crystal, space group, system, observed, method, remark, result
titanium mononitride, -, -, "density = 5.39 g/cm³, a = 4.24 Å", GGA-PBEsol, -, mass density 5.505 g/cc; average nearest-neighbour interatomic distance 2.105 angstrom; lattice parameter along the a axis 4.211 angstrom; average distance from the Ti site to its 6 nearest neighbors 2.105 angstrom
AlCu, "P-6m2, no. 187", uniaxial strain ∥ [1-100]: +1%, -, PET-MAD-S 1.6 (machine-learned potential), without LO-TO splitting, highest optical phonon frequency at Γ 312 1/cm
BaCaHf2O6, "Pm, no. 6", -, -, MACE-MPA-0 (machine-learned potential), doubtful, cell volume per atom 14.5 Å^3/atom
SrIr2, "Fd-3m, no. 227", -, -, SCAN, -, electronic density of states near the Fermi level (within about 0.2 eV) 1.072 states/eV per atom
VSeTe, "R3m, no. 160", -, -, r²SCAN, -, electronic density of states near the Fermi level (within about 0.2 eV) 0.183 states/eV per atom; average Fermi velocity 2.091 10⁵ m/s; degree of spin polarisation around EF -12.65 %; largest on-site spin moment 1.085 μB
carbon dioxide, "P6222, no. 180", at a pressure of 3 GPa, -, AM05, doubtful, direction-averaged hole mass mh (harmonic mean) 1.724 m₀
Sn3SiC4, P-43m, +1.5% biaxial strain in the (001) plane, -, GGA-PBEsol, -, εs 13.5
ZrSnSSe3, "P3m1, no. 156", "+2% biaxial strain in (0001), no Poisson relaxation", -, HSE06@PBE, -, calculated smallest direct gap 1.846 eV
SnSSe, -, "2D form, in-plane uniaxial ε = +1.5%, ⊥ shortest lattice translation", -, rev-vdW-DF2, -, E_vac − E_CBM 5.64 eV
CdHgSTe, P3m1, +0.5% uniaxial strain along [0001], -, r2SCAN+SOC, -, calculated energy band gap 0.00 eV
GeSi3, C2/m, -1.5% uniaxial strain along [100], -, GGA-PBE, -, E(ε) − E(0) 2.450 meV atom⁻¹; tension-positive uniaxial stress -2.449 GPa
Sn5Zn2O7, "C2/m, no. 12", -, -, r²SCAN, -, direction-averaged hole mass mh (harmonic mean) 0.289 m₀
SnGeSi2O8, C2, +1.2% biaxial strain in the (100) plane, -, GGA-PBE, -, longest Si bond length in the first coordination shell 1.642 angstrom; strain along the (100) plane normal -0.520 %
TiNb, "R-3m, no. 166", -, -, GGA-PBE, -, ΔEf 0.17 eV per atom
Cs2VP2, "Ibam, no. 72", -, -, GGA-PBE, -, cell volume per atom 34.8 Å^3/atom
Pd2Au3In2Sb3, "P2/m, no. 10", -, -, GGA-PBEsol, -, mean radius of the first coordination shell around the antimony site 3.058 angstrom
wurtzite GaAs, P63mc, +1.5% biaxial strain in the (0001) plane, unstrained GaAs (F-43m): volume = 22.59 Å³/atom (diffraction), GFN1-xTB (tight binding), -, cell volume per atom 24.6 Å^3/atom
antiperovskite Sc3AlC, Pm-3m, -, a = 4.48 Å (perovskite), GGA-PBE, -, mass density 3.143 g/cc; average nearest-neighbour interatomic distance 2.443 angstrom; lattice parameter along the a axis 4.512 angstrom; average distance from the Sc site to its 2 nearest neighbors 2.256 angstrom
SiGa, "F-43m, no. 216", -, -, LDA, doubtful, cell volume per atom 21.1 Å^3/atom
B1 calcium selenide, -, +1.12% [001]/[110] shear strain, "unstrained CaSe (NaCl type, Fm-3m): smallest direct gap = 4.9 eV (single crystal, 2 K, direct gap at X point)", B3PW91, -, calculated smallest direct gap 4.445 eV
LaBiAl2O6, "I-42m, no. 121", -, -, PBE0@PBE, -, calculated energy band gap 4.55 eV
HfCoNiSi2, "Cmme, no. 67", -, -, SCAN, doubtful: it includes the strain energy of another functional's geometry, ΔEf -0.74 eV per atom
Cu2GaBiSe4, "I-4, no. 82", -, -, HSEsol, -, calculated smallest direct gap 1.886 eV
Ca2NCl, P-3m1, -, -, GGA-PBE, -, cell volume per atom 19.5 Å^3/atom
TiPdTe4, "P2/m, no. 10", -, -, HSE03, -, calculated energy band gap 0.00 eV
ZrSn2S6, "C2/m, no. 12", -0.75% (001) biaxial strain, -, r2SCAN+D3(BJ), -, electron band mass 0.75 m₀
lanthanum niobate, "P-4m2, no. 115", -, -, GGA-PBE, -, direction-averaged hole mass mh (harmonic mean) 6.601 m₀
Sc3In2N5, I4/mmm, -, -, GGA-PBE, without LO-TO splitting, highest optical phonon frequency at Γ 611 1/cm
Ca2HfZrO6, "P4/mmm, no. 123", -, -, GGA-PBEsol, doubtful, direction-averaged hole mass mh (harmonic mean) 1.246 m₀
beta-tin(II) fluoride, -, -, -, HSE06@PBE, -, calculated energy band gap 4.25 eV
AlBNP, "R3m, no. 160", -, -, LDA, -, calculated energy band gap 0.69 eV
Ga5C3N, "P63mc, no. 186", -, -, GGA-PBEsol, -, mass density 6.071 g/cc; average nearest-neighbour interatomic distance 1.968 angstrom; lattice parameter along the a axis 3.330 angstrom; unit cell dimension c 22.71 angstrom; mean radius of the first coordination shell around the gallium site 2.005 angstrom